C₂La, thin (001)-oriented layer, roughly 13 Å in thickness, outermost C sites occupied by Ge by GGA-PBE -> mean distance to the nearest neighbour 1.927 Å, height between the outermost atoms 12.75 Å, distance from a replaced site to the nearest atom of the rest of the film 1.905 Å
AlAs₂Ga₁₀InP₁₀ in P1 by GGA-PBEsol -> formation energy -0.24 eV/atom
CoNi3Si8 in Pm-3m by RPBE (remark: doubtful) -> density of states within about 0.4 eV of the Fermi level 0.163 states/eV per atom
C14 Cr₂Nb by GGA-PBEsol -> volume 13.5 Å³/atom [lab value: Cr2Nb (Fd-3m): volume = 14.13 Å³/atom (diffraction)]
HfZr2N3 in P-3m1 by PET-OMAD-S (machine-learned potential) -> shear modulus (Hill average) 142.0 GPa, Young's modulus (Hill average) 358.3 GPa, elastic constant C11 428.5 GPa, elastic constant C12 139.2 GPa, elastic constant C13 185.0 GPa, elastic constant C33 381.2 GPa
Si3CGe2 in P3m1, (11-20) surface, 5.5 Å film by GGA-PBE (remark: doubtful: it includes the strain energy of another functional's geometry) -> surface energy 0.62 J/m2
SeSnTeZn in R3m by GGA-PBEsol -> lattice constant a 4.071 Å
zincite (OZn), (101̄0) facet, 11.4 Å thick film by GGA-PBEsol -> ionization potential 5.75 eV [lab value: ionisation energy = 8 eV ((10-10) face)]
As₂CsO₄Rb in Pmc2₁ by GGA-PBEsol -> computed band gap 3.72 eV
anatase-type O₂Sn (100) surface, 8.0 Å thick film by LDA -> mean distance to the nearest neighbour 1.998 Å, distance between the film's outermost nuclei 6.309 Å, shortest distance between two atoms 1.931 Å
BaAl2P2 in P63/mmc by GGA-PBEsol -> density of states within about 0.4 eV of the Fermi level 0.118 states/eV per atom
GaIn₅Se₆ in Cm by LDA (remark: doubtful: it includes the strain energy of another functional's geometry) -> formation energy -0.52 eV/atom
HfWN2 in P-6m2, (11-20) surface, 8.8 Å film by r²SCAN -> density of states within about 0.2 eV of the Fermi level 0.461 states/eV per atom
GeMn in P2₁3 by r²SCAN (remark: doubtful) -> density of states within about 0.2 eV of the Fermi level 0.462 states/eV per atom, spin polarisation near the Fermi level -13.60 %
ordered Si₀.₅Ge₀.₅O₂ in F4̄3m by GGA-PBEsol -> energy of mixing from SiO2 and GeO2 in the Fd-3m structure 3.781 meV/atom
GaS in R3m by PET-OMAD-S+D3(BJ) (machine-learned potential) -> volume 20.2 Å³/atom [lab value: GaS (P63/mmc): volume = 21.57 Å³/atom (diffraction)]
MgSSeSn (112̄0) surface in R3m, 5.9 Å thick film by HSEsol -> computed band gap 2.26 eV
Ce₂I₂Te in R3̄m, isolated sheet, 2L by PBE+D3(BJ) -> density of states within about 0.2 eV of the Fermi level 2.585 states/eV per atom, spin polarisation near the Fermi level 81.73 %, largest spin moment on one atom 1.050 μB
VMoC in I-4m2, (100) surface, 6.2 Å film by r²SCAN -> work function 4.39 eV
BNb, thin (001)-oriented layer, film thickness ~8 Å by GGA-PBE -> work function 3.44 eV
hawleyite (CdS), (110) facet, 14.6 Å thick film by LDA -> ionization potential 6.18 eV [lab value: CdS (phase not stated): ionisation energy = 6.7 eV (single crystal, (110) face, 1x1 surface)]
Ge5Si in Cm, neutral Ge vacancy (next to 4 Ge), 30-atom cell by LDA -> computed gap between filled and empty levels 0.000 eV
HgK₂O₂ in I4/mmm, substitutional Sb on the Hg site, 1/5 substitution by GGA-PBEsol -> lattice constant a 3.936 Å, lattice constant c 13.75 Å, mean distance from the doped site to its 2 nearest neighbours 1.941 Å, change in volume per atom 0.841 %
Cs2PbSnI5Cl in Pmmm by GGA-PBE -> volume 49.3 Å³/atom